2H-WTe2 in P63/mmc, S substituting for Te, 1 in 16 by rev-vdW-DF2 => theoretical widest band gap in the vicinity of the Fermi level 0.752 eV, theoretical E_gap (HOMO-LUMO) 0.752 eV [expt.: WTe2 (1T', 6-layer polytype): band gap = 0.06 eV (quantum spin Hall monolayer on bilayer graphene/6H-SiC, scanning tunneling spectroscopy)]
spinel zinc indate, neutral zinc-on-indium antisite defect, 28-atom supercell by DFT (PBEsol) => theoretical widest band gap in the vicinity of the Fermi level 1.008 eV, theoretical E_gap (HOMO-LUMO) 0.000 eV
ZrTi3O8 in Cm, neutral Zr-on-Ti antisite (site 2 of 3), 36-atom cell by DFT (PBEsol) => theoretical widest band gap in the vicinity of the Fermi level 2.400 eV, theoretical E_gap (HOMO-LUMO) 2.400 eV
BiSbS₃, neutral antimony-on-sulfur antisite defect (next to 1 Bi and 2 Sb) in a sheet, 20-atom supercell by hybrid DFT (HSE06) => theoretical widest band gap in the vicinity of the Fermi level 0.941 eV, theoretical E_gap (HOMO-LUMO) 0.219 eV, net spin magnetization integrated over the cell 1 μ_B, largest single-site spin moment (m_max) 0.179 μ_B
kalsilite (AlKSiO₄) in P6₃, antimony at the silicon position, 1 in every 6 substituted by WC => theoretical widest band gap in the vicinity of the Fermi level 2.334 eV, theoretical E_gap (HOMO-LUMO) 0.549 eV
tetragonal thallium indium ditelluride, lead at the indium position, 25% Pb doping by DFT (r2SCAN) => theoretical widest band gap in the vicinity of the Fermi level 0.450 eV, theoretical E_gap (HOMO-LUMO) 0.000 eV [expt.: undoped TlInTe2 (I4/mcm): band gap = 0.86 eV (indirect)]
ferroelectric orthorhombic hafnium oxide by DFT (PBE) => theoretical widest band gap in the vicinity of the Fermi level 4.351 eV, theoretical E_gap (HOMO-LUMO) 4.351 eV [expt.: HfO2 (phase not stated): band gap = 5.8 eV (approximate)]
hexagonal MoSSe in P6₃mc, neutral sulfur interstitial, 24-atom supercell by GFN1-xTB (tight binding) => theoretical widest band gap in the vicinity of the Fermi level 0.697 eV, theoretical E_gap (HOMO-LUMO) 0.697 eV [expt.: MoSSe (Janus 1H monolayer, P3m1): optical gap = 1.75 eV (monolayer, 77 K, photoluminescence)]
silicon (Si) by PBE0 => theoretical widest band gap in the vicinity of the Fermi level 1.919 eV, theoretical E_gap (HOMO-LUMO) 1.919 eV [expt.: band gap = 1.11 eV (300 K)]
rhombohedral Sc₄O₃S₃ in R32 by DFT (PBEsol) => theoretical widest band gap in the vicinity of the Fermi level 1.261 eV, theoretical E_gap (HOMO-LUMO) 1.261 eV
LiCuO in C2/m, neutral Cu-on-Li antisite (5-fold site), 24-atom cell by hybrid DFT (HSE06) => theoretical widest band gap in the vicinity of the Fermi level 2.647 eV, theoretical E_gap (HOMO-LUMO) 2.647 eV
orthorhombic Al₅GaP₆ in C222, silicon at the aluminum position (site 3 of 3), 10% Si doping by DFT (PBE) => theoretical widest band gap in the vicinity of the Fermi level 1.442 eV, theoretical E_gap (HOMO-LUMO) 0.000 eV
monoclinic In₈TeSSe₆ in Cm, zinc at the indium position (site 4 of 8), 12.5% Zn doping by r2SCAN+D3(BJ) => theoretical widest band gap in the vicinity of the Fermi level 0.488 eV, theoretical E_gap (HOMO-LUMO) 0.000 eV
trigonal germanium nitride (Ge₃N₄) in P31c, carbon at the nitrogen position (site 4 of 4), 1 in every 16 substituted by r2SCAN+rVV10 (remark: doubtful) => theoretical widest band gap in the vicinity of the Fermi level 1.614 eV
MgCdZn4O6 in Pmm2, Cu substituting for Zn (site 2 of 2), 1 in 8 by r2SCANh => theoretical widest band gap in the vicinity of the Fermi level 1.494 eV, theoretical E_gap (HOMO-LUMO) 1.494 eV, net spin magnetization integrated over the cell 1 μ_B, largest single-site spin moment (m_max) 0.724 μ_B
cubic potassium iodide (KI) in Fm-3m by PBE0@PBE => theoretical widest band gap in the vicinity of the Fermi level 5.540 eV, theoretical E_gap (HOMO-LUMO) 5.540 eV [expt.: band gap = 6.1 eV]
SnGe2Si3N8 in Pm by B3LYP => theoretical widest band gap in the vicinity of the Fermi level 4.287 eV, theoretical E_gap (HOMO-LUMO) 4.287 eV
tetragonal lanthanum copper oxysulfide (LaCuOS) in P4/nmm, arsenic at the sulfur position, 12.5% As doping by PBEsol+U => theoretical widest band gap in the vicinity of the Fermi level 1.692 eV, theoretical E_gap (HOMO-LUMO) 0.000 eV [expt.: undoped LaCuOS (P4/nmm): band gap = 3.1 eV]
cubic boron antimonide (BSb) in F-43m, neutral antimony vacancy defect, 32-atom supercell by HSE06+D3(BJ)-ATM => theoretical widest band gap in the vicinity of the Fermi level 0.253 eV, theoretical E_gap (HOMO-LUMO) 0.000 eV, net spin magnetization integrated over the cell 1 μ_B, largest single-site spin moment (m_max) 0.116 μ_B
SnSi5C6 in Cm, Ga substituting for Si (site 1 of 5), 1 in 10 by optB88-vdW => theoretical widest band gap in the vicinity of the Fermi level 1.171 eV, theoretical E_gap (HOMO-LUMO) 0.000 eV
Ga3PAs2 in P3m1 by PBE+D3(BJ) => theoretical widest band gap in the vicinity of the Fermi level 0.726 eV, theoretical E_gap (HOMO-LUMO) 0.726 eV
rhombohedral SrBa₂P₂O₈ in R-3m, neutral helium interstitial defect, 26-atom supercell by SCAN => theoretical widest band gap in the vicinity of the Fermi level 6.166 eV, theoretical E_gap (HOMO-LUMO) 6.166 eV
W3S4Se2, Sb substituting for Se in a sheet, 25% Sb by DFT (PBE) => theoretical widest band gap in the vicinity of the Fermi level 1.557 eV, theoretical E_gap (HOMO-LUMO) 0.000 eV
triclinic Hf₁₂As₂S₁₉Se₃ in P1, close dopant pair by PBE0 => theoretical widest band gap in the vicinity of the Fermi level 1.381 eV, theoretical E_gap (HOMO-LUMO) 1.381 eV
monoclinic Bi₂BrI₅ in Cm by r2SCAN+D3(BJ) => theoretical widest band gap in the vicinity of the Fermi level 2.530 eV, theoretical E_gap (HOMO-LUMO) 2.530 eV
chalcopyrite silver gallium telluride by DFT (PBEsol) => theoretical widest band gap in the vicinity of the Fermi level 0.271 eV, theoretical E_gap (HOMO-LUMO) 0.271 eV [expt.: band gap = 1.32 eV (chalcopyrite, 300 K)]
SnSiO4 in Cmmm, Ga substituting for Si, 12.5% Ga by DFT (r2SCAN) => theoretical widest band gap in the vicinity of the Fermi level 2.960 eV, theoretical E_gap (HOMO-LUMO) 0.000 eV
Cs4IrPtF12 in P-3m1 by r2SCANh (remark: doubtful) => theoretical widest band gap in the vicinity of the Fermi level 1.736 eV
rhombohedral Al₂In₃As₅ in R3m, magnesium at the indium position (site 2 of 3), 1 in every 12 substituted by DFT (PBEsol) => theoretical widest band gap in the vicinity of the Fermi level 0.281 eV, theoretical E_gap (HOMO-LUMO) 0.000 eV
monoclinic Al₃GaAs₂SbP in Pm by DFT (PBEsol) => theoretical widest band gap in the vicinity of the Fermi level 0.548 eV, theoretical E_gap (HOMO-LUMO) 0.548 eV
trigonal W₂S₃Se in P-3m1, antimony at the selenium position, 1 in every 6 substituted by optB86b-vdW (remark: doubtful: the moment doesn't fit the electron count, so bands are partly filled on this k-mesh) => theoretical widest band gap in the vicinity of the Fermi level 0.639 eV, theoretical E_gap (HOMO-LUMO) 0.000 eV
HfZrSi2O8 in I-4, neutral Hf-on-Si antisite (site 2 of 2), 24-atom cell by DFT (PBE) => theoretical widest band gap in the vicinity of the Fermi level 4.377 eV, theoretical E_gap (HOMO-LUMO) 4.377 eV